First-principles data

[HSE06+D3(BJ)] trigonal Hf2Zr2S7Se [P3m1]: calculated direct band gap = 1.859 eV, median optical transition energy = 5.320 eV
[hybrid DFT (HSE06)] Ta2Ni2AlIn [P-4m2]: calculated direct band gap = 0.240 eV, polycrystalline shear modulus in the Voigt-Reuss-Hill approximation = 93.80 GPa, polycrystalline Young's modulus (Hill) = 237.3 GPa, single-crystal elastic constant C11 = 293.8 GPa, single-crystal elastic constant C12 = 111.8 GPa, single-crystal elastic constant C13 = 99.60 GPa
[DFT (r2SCAN)] CuAlTe2 [I-42d], +3% biaxial strain in the (001) plane, other dimensions held: calculated direct band gap = 1.320 eV; vs measured: unstrained CuAlTe2 (I-42d): band gap = 2.06 eV
[DFT-PBEsol] monoclinic KBe2F5 [C2], under uniaxial strain of -1% in the [001] direction: calculated direct band gap = 7.315 eV
[TM] trigonal NiPtO4 [P-3m1], under uniaxial strain of -2% in the [0001] direction: calculated direct band gap = 0.582 eV
[hybrid DFT (HSE06)] Cd2Hg4S3Se3 [P3m1], +2.4% biaxial strain in the (0001) plane: calculated direct band gap = 0.375 eV
[HISS] Kr [Im-3m], at 2 GPa: calculated direct band gap = 9.468 eV; vs measured: Kr (solid, Fm-3m) at ambient pressure: band gap = 11.7 eV
[DD-RSH-CAM] orthorhombic Bi3NbO7 [C222_1], +2.4% biaxial strain in (010), no Poisson relaxation: calculated direct band gap = 3.584 eV
[hybrid DFT (HSE06)] monoclinic Sn2TeSe6 [C2/m]: calculated direct band gap = 1.401 eV
[TASK] trigonal BaMgAg2V2O8 [P-3], under uniaxial strain of -1.6% in the [0001] direction: calculated direct band gap = 3.629 eV
[hybrid DFT (HSE06)] cubic YGaO3 [Pm-3m], cell parameters taken from LaGaO3: calculated direct band gap = 4.871 eV
[hybrid DFT (HSE06)] trigonal CaBi2O6 [P-31m], (10-10) plane strained biaxially by -0.5%: calculated direct band gap = 3.020 eV, hole effective mass (harmonic mean over directions) = 3.800 m_e, strain energy = 0.437 meV per atom, ⟨σ∥⟩ (tension positive) = -0.692 GPa